{"compound": "NaAg3TiSe4", "space_group": "P-43m", "method": "DFT-r2SCAN", "volume [Å³/atom]": 27.0}
{"compound": "PbP", "space_group": "C2/m", "method": "r2SCAN+rVV10", "density of states within about 0.4 eV of the Fermi level [states/eV per atom]": 0.392}
{"compound": "Sn3SiGe4", "space_group": "Cm", "system": "at 1 GPa", "method": "DFT-PBEsol", "lowest optical phonon at the zone centre (negative if imaginary) [cm⁻¹]": 27.99}
{"compound": "WMo2STe3Se2", "space_group": "Cm", "system": "-3% biaxial strain in the (001) plane", "method": "rVV10", "energy relative to the unstrained cell [meV/atom]": 23.16, "mean in-plane stress, positive in tension [GPa]": -5.385}
{"compound": "xenon (Xe)", "space_group": "P63/mmc", "system": "at 1.5 GPa", "method": "rVV10", "lowest optical phonon at the zone centre (negative if imaginary) [cm⁻¹]": 34.48}
{"compound": "Nb2Ni3RhAl6", "space_group": "I4mm", "system": "at 5 GPa", "method": "DFT-PBEsol", "remark": "without LO-TO splitting", "top optical phonon [cm-1]": 380}
{"compound": "strontium fluorosilicate (SrSiF6)", "space_group": "R-3", "method": "DFT-r2SCAN", "remark": "without LO-TO splitting", "top optical phonon [cm-1]": 715}
{"compound": "CuAu-ordered Ga0.5Al0.5N", "system": "at 12 GPa", "method": "DFT-r2SCAN", "lattice constant a [Å]": 3.087, "lattice constant c [Å]": 4.343, "density [g/cm³]": 5.003, "mean distance to the nearest neighbour [Å]": 1.873, "shortest distance from Al to its first shell of neighbours [Å]": 1.858, "longest distance from Al to its first shell of neighbours [Å]": 1.858}
{"compound": "TaSi", "space_group": "P-6m2", "method": "DFT-HSE06", "density of states within about 0.2 eV of the Fermi level [states/eV per atom]": 0.305, "mean Fermi velocity [10⁵ m/s]": 8.354}
{"compound": "CaAg2Ga3", "space_group": "P6/mmm", "method": "DFT-HSE06", "density of states within about 0.2 eV of the Fermi level [states/eV per atom]": 0.221}
{"compound": "TaWNb4", "space_group": "Cmmm", "method": "DFT-PBEsol", "volume [Å³/atom]": 17.2}
{"compound": "Ca2VO4", "space_group": "Fd-3m", "method": "r2SCAN+D3(BJ)-ATM", "remark": "doubtful: the run may have ended in a false, metastable or unconverged electronic or spin state", "theoretical band gap [eV]": 0.00}
{"compound": "Cd2MgZn3Te6", "space_group": "P1", "method": "DD-PBE0", "theoretical band gap [eV]": 1.97}
{"compound": "Au3BiTe4", "space_group": "C2/m", "system": "on the lattice of Ag3BiTe4", "method": "PET-OMAD-S (machine-learned potential)", "remark": "without LO-TO splitting", "top optical phonon [cm-1]": 161}
{"compound": "Lu2Sc2S3O4", "space_group": "Amm2", "method": "DFT-HSE06", "volume [Å³/atom]": 15.0}
{"compound": "SrBa2PbTeSe3", "space_group": "Pm", "method": "DFT (LDA)", "volume [Å³/atom]": 32.6}
{"compound": "ordered Ba0.25Sr0.75Cl2", "space_group": "Pm-3m", "method": "PET-MAD-S 1.6 (machine-learned potential)", "mean lattice thermal conductivity at 300 K [W/(m K)]": 1.766, "mean lattice thermal conductivity at 300 K with a single isotope of each element [W/(m K)]": 1.774}
{"compound": "delafossite YCuO2", "space_group": "R-3m", "system": "+1.6% biaxial strain in the (0001) plane", "method": "WC", "theoretical band gap [eV]": 2.62, "experiment": "unstrained YCuO2 (phase not stated): optical gap 3.5 eV"}
{"compound": "ScIn2AlN4", "space_group": "Pmm2", "method": "DFT-HSE06", "theoretical smallest direct gap [eV]": 2.486}
{"compound": "cadmium(II) chloride (CdCl2)", "space_group": "P-3m1", "method": "HSE06+D3(BJ)", "theoretical smallest direct gap [eV]": 5.090, "experiment": "CdCl2 (R-3m): band gap 6.4 eV (single crystal, near-normal-incidence reflectance)"}
{"compound": "ordered Ti0.75Zr0.25Ru", "space_group": "Pmmm", "method": "DFT-PBEsol", "phonon-limited resistivity at 300 K [μΩ cm]": 6.3}
{"compound": "Cs2Rb2AuBr3", "space_group": "Cmmm", "method": "r2SCAN+D3(BJ)", "energy of formation [eV/atom]": -1.66}
{"compound": "NaLaOsH6", "space_group": "F-43m", "method": "DFT (LDA)", "hole mass (harmonic mean over directions) [m_e]": 2.440}
{"compound": "3R beta-CuCNS", "method": "MACE-MPA-0 (machine-learned potential)", "volume [Å³/atom]": 17.9, "experiment": "CuCNS (Pbca): volume 16.53 Å³/atom (diffraction)"}
{"compound": "Fe3Si", "space_group": "Fm-3m", "method": "r2SCAN+rVV10", "volume [Å³/atom]": 11.0, "experiment": "volume 11.24 Å³/atom (diffraction)"}
{"compound": "Ga5N2P3", "space_group": "R3m", "method": "vdW-DF-cx", "remark": "doubtful: it includes the strain energy of another functional's geometry", "energy of formation [eV/atom]": -0.26}
{"compound": "KInMo2O8", "space_group": "P-3m1", "method": "DFT-HSE06", "lowest optical phonon at the zone centre (negative if imaginary) [cm⁻¹]": 47.58}
{"compound": "NbS", "space_group": "P-6m2", "system": "+1% biaxial strain in the (10-10) plane", "method": "WC+SOC", "density of states within about 0.2 eV of the Fermi level [states/eV per atom]": 0.649, "mean Fermi velocity [10⁵ m/s]": 5.509}
{"compound": "Cd6SeS3Te2", "space_group": "C2", "method": "BEEF-vdW", "energy of formation [eV/atom]": -0.57}
{"compound": "ordered Si0.125Ge0.875", "space_group": "P-4m2", "system": "at 4 GPa", "method": "DFT-r2SCAN", "lowest optical phonon at the zone centre (negative if imaginary) [cm⁻¹]": 73.48}
{"compound": "TaPO5", "space_group": "P4/nmm", "system": "at 10 GPa", "method": "DFT-PBEsol", "volume [Å³/atom]": 11.2, "experiment": "TaPO5 (P21/c) at ambient pressure: volume 14.08 Å³/atom (diffraction)"}
{"compound": "Ca3STe2", "space_group": "P-3m1", "method": "DFT-HSE06", "theoretical band gap [eV]": 2.24}